Compound, Space group, Case, Theory, Remark, Result, experimental value
rhombohedral TaMo6, No. 148, "Pb(Ta), site fraction 1/5", r2SCAN-L, -, electronic DOS in a window of about ±0.4 eV centered on the Fermi energy 0.604 states/eV per atom, -
Mo3S2Se4, -, two-dimensional structure, r2SCAN meta-GGA, doubtful, conduction band minimum below the vacuum level 3.93 eV, -
monoclinic NiGeP3(010) surface, No. 9, d_slab = 21.1 Å, r2SCAN meta-GGA, -, surface energy σ 0.80 J/m², -
rhombohedral Ti7Co6, No. 166, -, r2SCAN meta-GGA, -, calculated energy gap 0.00 eV, -
HfZrTa2Si2, -, "(100)-oriented film, thickness of about 8 Å, with substitution of the outermost Ta by V", HSE06 hybrid DFT, -, calculated energy gap 0.00 eV, -
Ti3ZnN, Cmcm, -, r2SCAN meta-GGA, -, electronic DOS in a window of about ±0.4 eV centered on the Fermi energy 0.653 states/eV per atom, -
tetragonal LaRuNiAs2(100) surface, No. 129, d_slab = 6.4 Å, HSE06 hybrid DFT, -, vacuum work function 4.03 eV, -
thortveitite (Sc2Si2O7), -, "Ru(Sc), site fraction 1/8", r2SCAN meta-GGA, -, ΔE_sub 8.74 eV, -
monoclinic Sc3In2Al3N8, No. 10, "N(i) (q = 0), supercell size: 32 atoms", r2SCAN+rVV10, -, total spin moment ms of the cell 1 μ_B; maximum local spin moment 0.218 μ_B, -
orthorhombic Ca5Sn2Sb, No. 69, "In(Sn), site fraction 1/8", r2SCAN+SOC, doubtful: it includes the strain energy of another functional's geometry, ΔE_sub 0.80 eV, -
tetragonal Hf5Co4Pd, No. 123, -, PET-OMat-S (machine-learned potential), -, bulk elastic modulus 145 GPa, -
ScTaCr4, F-43m, "neutral Sc vacancy, 24-atom cell", optB86b-vdW, -, electronic DOS in a window of about ±0.4 eV centered on the Fermi energy 1.033 states/eV per atom, -
cubic SrMgLaIn(110) surface, No. 216, d_slab = 8.4 Å, r2SCAN+rVV10, -, surface energy σ 0.79 J/m², -
trigonal BaTiP2S8, No. 147, "Cu(i) (q = 0), supercell size: 36 atoms", r2SCAN meta-GGA, -, maximum host-atom displacement Δr_max 0.132 angstrom, -
tetragonal Ni3Au4, No. 139, -, DFT (PBEsol), -, electronic DOS in a window of about ±0.4 eV centered on the Fermi energy 1.160 states/eV per atom; spin polarization near the Fermi level -26.59 %; maximum local spin moment 0.504 μ_B, -
inverse Heusler Fe2CoSi, No. 216, "V(Si) (q = 0), supercell size: 32 atoms", HSE06 hybrid DFT, "doubtful: the run may have ended in a false, metastable or unconverged electronic or spin state", electronic DOS in a window of about ±0.4 eV centered on the Fermi energy 0.363 states/eV per atom; spin polarization near the Fermi level -17.53 %; total spin moment ms of the cell 50.12 μ_B; maximum local spin moment 3.099 μ_B, -
tetragonal Hg2Zn3S4Se, No. 119, -, DFT-LDA, -, calculated energy gap 0.63 eV, -
RbNaZnS2, C2/c, "(001) surface, 10.6 Å film", HSE06 hybrid DFT, -, ⟨dNN⟩ 2.581 angstrom; height difference between the highest and lowest nuclei in the film 9.123 angstrom; shortest interatomic distance d_min 2.186 angstrom, -
trigonal VSn4S3Se7, No. 156, "Bi(Sn) (site 2 of 4), site fraction 1/12", rVV10, -, cell length a 3.829 angstrom; unit-cell edge length c 29.62 angstrom; avg. dopant–NN distance (6 neighbors) 2.884 angstrom; change in average atomic volume 0.799 %, -
orthorhombic CsRb2TaS2Se2, No. 42, -, DFT-LDA, -, V/N 32.4 Å3/atom, -
rhombohedral Cs4BeP2, No. 166, -, HLE16, -, conduction-band effective mass 0.45 mₑ, -
monoclinic GaNbO4, No. 13, -, HSE06 hybrid DFT, -, V/N 10.6 Å3/atom, GaNbO4 (C2): volume 12.59 Å³/atom (diffraction)
BeCd4Se5, I-4, -, r2SCAN meta-GGA, -, conduction-band effective mass 0.13 mₑ, -
orthorhombic LaIrAl2(110) surface, No. 63, d_slab = 7.8 Å, EV93, -, electronic DOS in a window of about ±0.2 eV centered on the Fermi energy 0.728 states/eV per atom, -